| compound | space group | system | observed | method | remark | result |
|---|---|---|---|---|---|---|
| α-WB | I41/amd | -3% uniaxial strain along [001] | unstrained WB (I41/amd): volume = 10.27 Å³/atom (diffraction) | PET-OMAD-S (machine-learned potential) | - | mean atomic volume 10 A^3/atom |
| TaLiO₃ | Cmcm | - | TaLiO3 (R3c): volume = 10.57 Å³/atom (293 K, diffraction) | PBE | - | mean atomic volume 14 A^3/atom |
| Zr₂PbSrO₆ | I4̄2m | (001) in-plane biaxial strain of -1.5% | - | HSE03 | - | theoretical lowest direct bandgap 4.353 eV |
| Co₂Fe₃ | I4/mmm | - | - | MEAM (force field) | - | mean atomic volume 12 A^3/atom |
| VBaKO₃ | Cmce | - | - | PBE+U | - | formation energy -2.5 eV/atom |
| ZnO | - | - | band gap = 3.35 eV (hexagonal) | GW (G₀W₀@PBE) | - | theoretical bandgap energy 2.0 eV |
| Ga₄PNSb₂ | I4̄ | - | - | PET-OMat-S (machine-learned potential) | - | formation energy -0.1 eV/atom |
| BiAuLi₂ | F4̄3m | - | - | PET-MAD-S 1.6 (machine-learned potential) | - | lowest zone-centre optic mode frequency (negative when imaginary) 76.46 cm-1 |
| Sr4As2O | I4/mmm | - | - | HSE06@PBE | - | theoretical lowest direct bandgap 2.052 eV |
| B33 ZrCu | - | +3% biaxial (100) strain at constant perpendicular cell length | - | rev-vdW-DF2 | - | DOS within ~0.2 eV of E_F 1.035 states/eV per atom; mean magnitude of the group velocity on the Fermi surface 2.290 10⁵ m/s; strain energy E_s 26.66 meV atom⁻¹; average in-plane stress (tensile positive) 7.340 GPa |
| HfGe2N4 | Pm | - | - | PBE | - | mean atomic volume 14 A^3/atom |
| Zn₄CdCoO₆ | R3 | - | - | CHGNet 0.3.0 (machine-learned potential) | without LO-TO splitting | highest Γ-point phonon frequency 491 cm-1 |